First-principles data

* V3NbFe2 (P4/mmm): PBEsol formation energy -0.05 eV per atom
* MoW<sub>6</sub> (C2/m), under 6 GPa: optB88-vdW density of states within about 0.2 eV of the Fermi level 0.506 states/eV per atom
* HfFe<sub>2</sub>Pd<sub>9</sub> (P4/mmm), biaxial ε<sub>∥</sub> = +2%, (110) plane: AM05 magnetic moment 0.72 μB per atom
* ZrRuSb (P31m): AM05 formation energy -0.59 eV per atom
* Pd4Ag5 (C2/m): LDA formation energy -0.05 eV per atom
* LuPt3Ge (P4mm): r2SCAN-L density of states within about 0.2 eV of the Fermi level 0.362 states/eV per atom
* Ba<sub>4</sub>AlInSn<sub>2</sub>As<sub>2</sub> (Pm): PBEsol volume 35.3 Å³ per atom
* RhAgIr6 (P4/mmm): HSE12s calculated band gap 0.00 eV
* Ba2PbTiO6 (Fm-3m), +3% biaxial strain in the (001) plane: PET-OMAD-S (machine-learned potential) volume 14.6 Å³ per atom
* Ge3SnSe2Te2 (P4mm), -0.8% uniaxial strain along [110]: HSE06 lattice constant a 4.158 Å, lattice constant c 12.05 Å, density 5.978 g/cm³, mean distance to the nearest neighbour 2.711 Å, shortest distance from Sn to its first shell of neighbours 2.942 Å, longest distance from Sn to its first shell of neighbours 3.146 Å
* SnH<sub>4</sub> (I-43m): LDA calculated smallest direct gap 5.522 eV
* TlGaF<sub>6</sub> (R-3), constrained to the InGaF<sub>6</sub> lattice: r2SCAN (remark: doubtful) hole mass (harmonic mean over directions) 2.691 m_e
* Mg<sub>3</sub>Zn<sub>4</sub>Te<sub>7</sub> (Cm): SevenNet-l3i5 (machine-learned potential) formation energy -0.65 eV per atom
* Pb<sub>5</sub>S<sub>2</sub>Se<sub>2</sub>Te (C2/m): PBEsol calculated smallest direct gap 0.188 eV
* Pb<sub>2</sub>HgS<sub>2</sub>Cl<sub>2</sub> (C2/m): rev-vdW-DF2 (remark: doubtful) lattice constant c 8.263 Å
* In<sub>5</sub>AlP<sub>3</sub>Sb<sub>3</sub> (Amm2): PBEsol formation energy 0.04 eV per atom
* rorisite (CaFCl), biaxial ε<sub>∥</sub> = +2.4%, (001) plane: DD-r2SCANH calculated band gap 9.24 eV
* Cu2SiSe3 (P21/c), +0.75% biaxial strain in the (001) plane: PBEsol hole mass (harmonic mean over directions) 1.105 m_e, energy relative to the unstrained cell 0.581 meV/atom, mean in-plane stress, positive in tension 0.642 GPa
* NiPbTeO<sub>6</sub> (P312): PBEsol volume 13.1 Å³ per atom
* Ta<sub>2</sub>Cr (I4/mmm): HSE12 elastic constant C13 140.9 GPa, elastic constant C33 331.3 GPa, elastic constant C44 28.82 GPa, Poisson's ratio (Hill average) 0.394, longitudinal speed of sound in a polycrystal 4.425 km/s, transverse speed of sound in a polycrystal 1.851 km/s
* B2 RuAl (Pm-3m), +1.6% biaxial strain in the (110) plane: LAK density of states within about 0.2 eV of the Fermi level 0.787 states/eV per atom, mean Fermi velocity 5.588 10⁵ m/s, energy relative to the unstrained cell 7.219 meV/atom, mean in-plane stress, positive in tension 5.847 GPa
* C<sub>6</sub>H<sub>14</sub>Cl<sub>4</sub>CoAs<sub>2</sub> (P2<sub>1</sub>/c): r2SCAN+D3(BJ) calculated band gap 2.11 eV
* HfCoAl<sub>5</sub> (P4/mmm): BEEF-vdW density of states within about 0.2 eV of the Fermi level 0.342 states/eV per atom
* KF<sub>2</sub>H (R-3m): PET-MAD-S 1.6 (machine-learned potential) volume 16.9 Å³ per atom; vs experiment: KF2H (I4/mcm): volume 13.68 Å³/atom (diffraction)
* orthorhombic SrCuO<sub>2</sub>, under uniaxial strain of -2% in the [010] direction: r2SCAN lattice constant a 3.423 Å, lattice constant b 11.07 Å, lattice constant c 5.666 Å, density 5.665 g/cm³, mean distance to the nearest neighbour 2.096 Å, shortest distance from O to its first shell of neighbours 1.927 Å; vs experiment: SrCuO2 (orthorhombic, zigzag Cu-O chains, Cmcm): a = 3.574, b = 16.332, c = 3.911 Å (powder X-ray diffraction, on the paper's own axes); unstrained SrCuO2 (Cmcm): density 5.32 g/cm³ (single crystal, X-ray density)
* MgYPd<sub>4</sub>SnPb (C2/m), under 20 GPa: SCAN density of states within about 0.4 eV of the Fermi level 0.374 states/eV per atom
* Ni6Ag2Sn4BiSb (P1): HSE06 (remark: doubtful: it includes the strain energy of another functional's geometry) formation energy -0.13 eV per atom
* ZrVMo<sub>2</sub>N<sub>4</sub> (P-1): PET-OMAD-S (machine-learned potential) formation energy -0.99 eV per atom
* Mg3Pd4Ga2 (P-3m1): r2SCAN lattice constant a 4.376 Å, lattice constant c 8.368 Å, density 7.635 g/cm³, mean distance to the nearest neighbour 2.668 Å, shortest distance from Mg to its first shell of neighbours 2.663 Å, longest distance from Mg to its first shell of neighbours 3.281 Å
* Cd5BeS3Te3 (Cm), -3.6% biaxial strain in the (001) plane: r2SCAN electron effective mass 0.15 electron masses
* CsHgTlCl<sub>6</sub> (P312): BLYP elastic constant C33 10.32 GPa, elastic constant C44 3.86 GPa, Poisson's ratio (Hill average) 0.355, longitudinal speed of sound in a polycrystal 2.115 km/s, transverse speed of sound in a polycrystal 1.004 km/s, elastic Debye temperature 98.87 K
* SiO<sub>2</sub> (P6<sub>3</sub>22), under uniaxial strain of -3% in the [1-100] direction: non-SCC DFTB (tight binding) energy relative to the unstrained cell 3.109 meV/atom, uniaxial stress, positive in tension -2.283 GPa